| Crystal | Symmetry | Case | Theory | Remark | Result | observed |
|---|---|---|---|---|---|---|
| SrAl$_2$SiO$_3$N$_2$ | #19 | - | HSE06 | - | theoretical VBM–CBM gap 5.29 eV | - |
| NaB$_3$ | #127 | Nb-for-B substitution | r2SCAN, against HSE06's band edges | - | depth of the donor charge transition level from the CBM 0.96 eV; depth of the deepest CTL from the closest band edge 0.58 eV | - |
| LaIn$_3$ | #221 | - | r²SCAN | - | bulk modulus K 55 GPa | - |
| Ba3Cr2O8 | R-3m | - | r²SCAN | - | heat of formation -2.73 eV per atom | - |
| L12 TiCo$_3$ | #221 | - | r²SCAN | - | V/N 11.5 A^3/atom | volume = 11.38 Å³/atom (diffraction) |
| LaMoO$_4$ | #14 | - | r²SCAN | - | bulk modulus K 132 GPa | - |
| Mg$_7$TiV$_8$O$_{16}$ | #2 | - | HSE06 | - | V/N 9.7 A^3/atom | - |
| Fe4ErGe2 | Pnnm | - | r²SCAN | - | shear modulus 66 GPa; modulus of elasticity 169 GPa | - |
| V$_{16}$Se$_{15}$S | #42 | - | r²SCAN | - | shear modulus 53 GPa; modulus of elasticity 132 GPa | - |
| InSiO$_3$ | #162 | - | r²SCAN | - | bulk modulus K 133 GPa | - |
| CdAl4O7 | C2/c | - | r²SCAN | - | heat of formation -2.95 eV per atom | - |
| Ca2W3O8 | Cm | - | r2SCAN+U (on a learned potential's structures, which DFT didn't relax again where its forces were small, with any size correction from that potential's own relaxations) | here with no correction for the supercell's size | E$_m$(V_O) along the lowest-barrier path 1.50 eV | - |
| Ca$_2$TiPt$_7$P$_3$ | #119 | - | r²SCAN | - | heat of formation -1.05 eV per atom | - |
| In$_2$GaSb$_3$ | #119 | - | HSE06 | - | theoretical VBM–CBM gap 0.37 eV | - |
| V$_3$GaC | #63 | dilute Ta solute | r²SCAN | - | enthalpy of solution of Ta -0.05 eV; solution energy of Ta at the solubility limit 0.30 eV; relaxation volume of the Ta solute 4.5 Å^3 | - |
| Sr$_2$AgScO$_4$ | #14 | - | G0W0 with spin-orbit coupling | - | theoretical VBM–CBM gap 3.36 eV | - |